Computed values

Ta2CN (11-20) [P3m1], 8.1 Å film; PBEsol; work function 4.17 eV
PtSSe, Bi_Se center in a sheet, 1 in 12; PBEsol (remark: doubtful); work function 5.13 eV
MnP-type PtSi (100), 11.1 Å film; optB88-vdW; work function 5.03 eV [experiment: PtSi (Pnma): work function = 4.97 eV]
hexagonal HfB2 (11-20), 9.4 Å film; r2SCAN; work function 4.31 eV [experiment: HfB2 (P6/mmm): work function = 3.85 eV]
In2AlSb3 (100) [I-4m2], 6.8 Å film; PBEsol (remark: doubtful); work function 4.65 eV
AlCu (110) [P4/mmm], 9.8 Å film; PBEsol; work function 4.55 eV
Cu3Sn, film with its surfaces parallel to the (0001) planes, about 8 Å thick; r2SCAN; work function 4.53 eV
MnS2 (001) [Pa-3], 5.5 Å film; PBE (remark: doubtful); work function 4.64 eV
NaTl-type LiZn [Fd-3m], (111) surface, 14.0 Å film; PBE; work function 2.82 eV
half-Heusler ZrNiSn (110), 10.7 Å film; PBE; work function 4.01 eV
1T-VTe2 [P-3m1], two-dimensional crystal, 1 layer; PBE+D3(BJ); work function 4.50 eV [experiment: VTe2 (P-3m1): work function = 4.7 eV (film, 1 layer, (001) face, 300 K, synchrotron photoemission)]
Mo4Se7S, neutral Mo vacancy (next to 6 Se) in a sheet, 36-atom cell; PBEsol (remark: doubtful); work function 4.99 eV